First-principles data

compound & symmetry & case & functional & calculated band-gap energy [eV] & experiment \\
\hline
hexagonal LaH$_{3}$O$_{3}$ & - & on the lattice of PrH3O3 & DFT (PBE) & 3.82 & - \\
MnFeGa$_{2}$F$_{10}$ & No. 12 & -3% biaxial strain in the (001) plane & DFT (PBE) & 0.71 & - \\
InGaO$_{3}$ & No. 161 & - & PBE0 & 4.10 & InGaO3 (β-Ga2O3 type, C2/m): band gap 3.3 eV (approximate) \\
In2Ga3AlAs6 & Cm & +0.5% biaxial strain in the (001) plane & HSE06 hybrid DFT & 0.99 & - \\
Sb$_{2}$AlP$_{2}$As & No. 119 & - & DFT (PBEsol) & 0.00 & - \\
rock-salt potassium bromide & - & - & DFT-LDA & 3.91 & band gap 7.6 eV \\
In$_{5}$P$_{4}$Sb & No. 160 & +2% biaxial strain in the (11-20) plane & vdW-DF-cx & 0.00 & - \\
Ba$_{2}$ZrPbO$_{6}$ & No. 225 & - & PBE0@PBE & 4.64 & - \\
BP (boron phosphide) & No. 194 & at 3 GPa & HSE06 hybrid DFT & 0.00 & BP (F-43m) at ambient pressure: band gap 2.0 eV (300 K) \\
ZrFe$_{2}$ & No. 227 & on the lattice of ZrV2 & DFT (PBEsol) & 0.00 & - \\
MoSTe & No. 160 & at 2 GPa & HSE06@PBE & 0.64 & - \\
Ni$_{2}$Cu$_{3}$Al$_{3}$ & No. 99 & - & DFT (PBE) & 0.00 & - \\
zinc-blende copper(I) chloride & - & +2% uniaxial strain along [001] & DFT (PBEsol) & 0.54 & unstrained CuCl (zincblende, F-43m): band gap 3.4 eV \\
MgZnO2 & P3m1 & - & DFT-LDA & 2.27 & MgZnO2 (alloy, P63mc): band gap 4.5 eV (film) \\
K5NaS3 & P-62m & - & PBE+SOC & 1.42 & - \\
RuCo$_{2}$PdSi$_{8}$ & No. 47 & at 16 GPa & DFT (PBEsol) & 0.00 & - \\